Formula	experimental value	Theory	Computed band gap [eV]
Ir$_2$Bi$_2$O$_7$ pyrochlore	band gap 0 eV (a metal, no gap)	WC	0.00